1. CaGa2S4 in Cccm: r2SCAN volumetric mass density 3.29 g/cm3, ΔE vs. competing phases 19 meV/atom, cohesive energy 4.08 eV/atom
2. antiperovskite AlLa₃N in Pm3̄m, No. 221: r²SCAN, for the best-conducting or the mean polarisation (remark: above a zero of ε1 at 0.58 eV that is too damped to count) energy of the first plasmon for the polarisation of highest conductivity or averaged over polarisations 11.43 eV
3. AgCN in R3m, No. 160: r²SCAN+rVV10 E_form 0.49 eV/atom; vs measured: formation enthalpy = 146 kJ/mol (trigonal, 298 K)
4. La3SnN in Pm-3m, (210) surface: r2SCAN vacuum work function 2.62 eV
5. strontium tantalum oxide (SrTa₂O₆) in C2/c, No. 15: r²SCAN+rVV10 volume per atom 12.7 Å^3/atom; vs measured: SrTa2O6 (Pnma): volume = 13.12 Å³/atom (diffraction)
6. karrooite (Ti₂MgO₅) in Cmcm, No. 63: r²SCAN+U volume per atom 11.4 Å^3/atom; vs measured: volume = 11.37 Å³/atom (diffraction)
7. magnesium nickel oxide (Mg₃Ni₂O₆) in C2/m, No. 12: r2SCAN volume per atom 9.5 Å^3/atom
8. Pr₂PdGa₇ intermetallic in P4̄m2, No. 115: r2SCAN E_form -0.64 eV/atom